Q: What does PBEsol give for GaNi3 (Pm-3m)?
A: The elastic Debye temperature is 456.2 K.

Q: What does SevenNet-l3i5 (machine-learned potential) give for SrAuBi (P6_3/mmc) ((10-10) in-plane biaxial strain of -0.5%)?
A: The energy relative to the unstrained cell is 0.206 meV/atom and the mean in-plane stress, positive in tension is -0.212 GPa.

Q: What does PBE give for a 2D sheet of yttrium chloride (YCl3)?
A: The electron affinity is 3.27 eV.

Task: estimate the rev-vdW-DF2 result for In3PAs2 (C222).
Answer: volume 28.6 Å³ per atom

Q: What does mBJ give for zinc-blende SnC (F-43m) (at 8 GPa)?
A: The computed smallest direct gap is 1.436 eV.

Task: estimate the r²SCAN result for TiMo4 (R-3m).
Answer: density of states within about 0.2 eV of the Fermi level 0.804 states/eV per atom

Task: estimate the PBEsol result for GaAlAsSb (P3m1) ((0001) in-plane biaxial strain of -1%).
Answer: strain normal to the (0001) plane 0.463 %

Task: estimate the PBE result for Nb2CoAl (F-43m).
Answer: magnetic moment 0.48 μB per atom

Q: What does PBE give for sodium aluminum molybdate (NaAlMo2O8) (P2) (constrained to the AgAlMo2O8 lattice)?
A: The mean distance to the nearest neighbour is 1.865 Å and the mean distance from the Na site to its 6 nearest neighbours is 2.297 Å.

Task: estimate the PBEsol result for In2AlN2As (P3m1).
Answer: density 5.842 g/cm³, mean distance to the nearest neighbour 2.123 Å, lattice constant a 3.216 Å, lattice constant c 11.41 Å and mean distance from the N site to its 4 nearest neighbours 2.052 Å

Task: estimate the PBEsol result for Fe3Co2Pt (P-3m1).
Answer: magnetic moment 2.06 μB per atom

Q: What does PBE give for BaAl4Si3 (P4/mmm)?
A: The bulk modulus is 45 GPa.

Q: What does r²SCAN give for V2HfTa2C5 (Immm) ((010) in-plane biaxial strain of -1.6%)?
A: The longest distance from Ta to its first shell of neighbours is 2.227 Å and the strain normal to the (010) plane is 0.626 %.

Task: estimate the PBE result for ZrTiSi4 (Amm2) (+0.5% uniaxial strain along [010]).
Answer: lattice constant a 3.622 Å, lattice constant b 3.642 Å, lattice constant c 14.21 Å, density 4.454 g/cm³, mean distance to the nearest neighbour 2.547 Å and shortest distance from Ti to its first shell of neighbours 2.625 Å

Q: What does PBEsol give for IrNiCu4Ga4 (P4mm) (uniaxially strained by -2.25% along [001], zero transverse strain)?
A: The density of states within about 0.2 eV of the Fermi level is 0.435 states/eV per atom, the energy relative to the unstrained cell is 4.047 meV/atom and the uniaxial stress, positive in tension is -4.409 GPa.

In experiments on InN (P63mc), the volume is 15.39 Å³/atom (diffraction).
Task: estimate the PBE result for B1 indium nitride.
Answer: volume 13.2 Å³ per atom